First-principles data

1. Ti2SiPTe2 (P-4m2, No. 115): r²SCAN+D3(BJ) cell volume per atom 19.9 Å^3/atom
2. Ga2TeS (P63mc, No. 186), +2.4% equibiaxial strain in (0001): r²SCAN+D4 cell volume per atom 26.8 Å^3/atom
3. YZnP (P-6m2): PBEsol density ρ 5.764 g cm⁻³, mean distance to the closest neighbouring atom 2.545 angstrom, lattice parameter a 4.008 angstrom, lattice parameter c 3.835 angstrom, ⟨d⟩ from the Zn site to its 3 NNs 2.314 angstrom
4. Y3CuAl5 (P-62m, No. 189): HSE06 (remark: doubtful: it includes the strain energy of another functional's geometry) formation energy per atom -0.57 eV/atom
5. RbKNaTaSe4 (I-4, No. 82): MACE-MPA-0 (machine-learned potential) (remark: doubtful: the cell and its end members may not have kept one structure) enthalpy of mixing ΔH_mix from the I-42m end members RbNa2TaSe4 and RbK2TaSe4 -5.483 meV per atom
6. α-rubidium azide: M11 calculated bandgap energy 10.19 eV
7. Ta2AgF12 (P-1): r²SCAN+D3(BJ) cell volume per atom 14.3 Å^3/atom [observed: volume = 14.84 Å³/atom (diffraction)]
8. NbW3 (Fm-3m, No. 225): vdW-DF2 calculated bandgap energy 0.00 eV
9. InGa3As2Bi2 (Amm2, No. 38): r²SCAN+D4 DOS near EF (about ±0.2 eV) 0.032 states/eV per atom
10. MgPtAgIn (F-43m, No. 216): HSE06 (remark: without LO-TO splitting) highest phonon wavenumber at q = 0 (without LO–TO splitting) 233 1/cm
11. KBiSn2O6 (P4mm, No. 99): r2SCAN cell volume per atom 13.7 Å^3/atom
12. Sn3C (R-3m, No. 166): AM05 cell volume per atom 20.5 Å^3/atom
13. LaBiAl2O6 (Imm2, No. 44), +3% strain along [100], no Poisson relaxation: PBEsol (remark: doubtful: this method may have relaxed the cell to another structure than the given one) calculated smallest valence-to-conduction band gap at the same k-point 3.352 eV
14. ScPdNi4 (F-43m, No. 216): HSE06 K0 173 GPa
15. HfZrCGe (P-6m2, No. 187): PBEsol wavenumber of the lowest-lying optical phonon at the Brillouin zone centre (negative if imaginary) 65.99 1/cm, e-ph resistivity at 300 K (I ∥ ab) 21.04 μΩ-cm, phonon-limited electrical resistivity ρc at 300 K 35.67 μΩ-cm, electron-phonon coupling parameter 0.375, electron MFP at 300 K 7.384 nm
16. Cs2Hg3Ti2S8 (P-1, No. 2): PBEsol Debye temperature ΘD from the average sound velocity 142.7 K